Calculated properties

| Formula | Symmetry | System | Theory | Remark | Volume [Å³ per atom] | experiment |
|---|---|---|---|---|---|---|
| Cd4HgSe2Te3 | Imm2, No. 44 | (100) plane strained biaxially by +1% | Stillinger-Weber (force field) | - | 31.7 | - |
| vanadium niobium oxide VNbO4 | P21, No. 4 | ε_[100] = +1%, uniaxial | SevenNet-0 (machine-learned potential) | - | 11.7 | - |
| yttrium aluminum gallium nitride YAlGa2N4 | Cm, No. 8 | - | PBE | - | 10.8 | - |
| Fe-Co-Ni compound FeCoNi | I4mm, No. 107 | - | PBE | - | 11.2 | - |
| TlIn2P3 | I-4m2 | - | PET-OMat-S (machine-learned potential) | - | 27.1 | - |
| tungsten molybdenum rhenium selenide W2MoReSe8 | P3m1, No. 156 | external pressure of 4 GPa | PBE+D3(BJ) | - | 18.4 | - |
| cesium molybdenum sodium fluoride Cs2MoNaF6 | Fm-3m, No. 225 | (111) plane strained biaxially by +1.2% | PBE | - | 18.5 | - |
| TiSi2O6 | C2, No. 5 | - | MACE-MPA-0 (machine-learned potential) | - | 15.2 | - |
| Pd-Ni compound PdNi | R-3m, No. 166 | - | PBE | - | 13.3 | - |
| FeCoPd | Pmm2 | - | SevenNet-l3i5 (machine-learned potential) | doubtful: it relaxed to a cell whose proportions differ from the given one's by over 8% | 13.1 | - |
| β-HGaO2 | Pmn21, No. 31 | external pressure of 10 GPa | r²SCAN | - | 7.5 | HGaO2 (Pnma) at ambient pressure: volume = 8.19 Å³/atom (diffraction) |
| ZrSiO4 | Cmmm | at 5 GPa | PBEsol | - | 10.1 | ZrSiO4 (I41/amd) at ambient pressure: volume = 10.90 Å³/atom (diffraction) |
| hafnium zirconium titanium silicide HfZrTi2Si8 | Amm2, No. 38 | (001) plane strained biaxially by -1% | r²SCAN | - | 15.1 | - |
| Mn-Fe-Co-Ni compound MnFeCo3Ni3 | R-3m, No. 166 | - | WC | - | 10.7 | - |
| Hg-Pb-Bi compound HgPbBi2 | P4/mmm, No. 123 | - | PBEsol | - | 28.5 | - |
| InAlNSb | P3m1, No. 156 | - | PBE+D3(BJ) | - | 21.7 | - |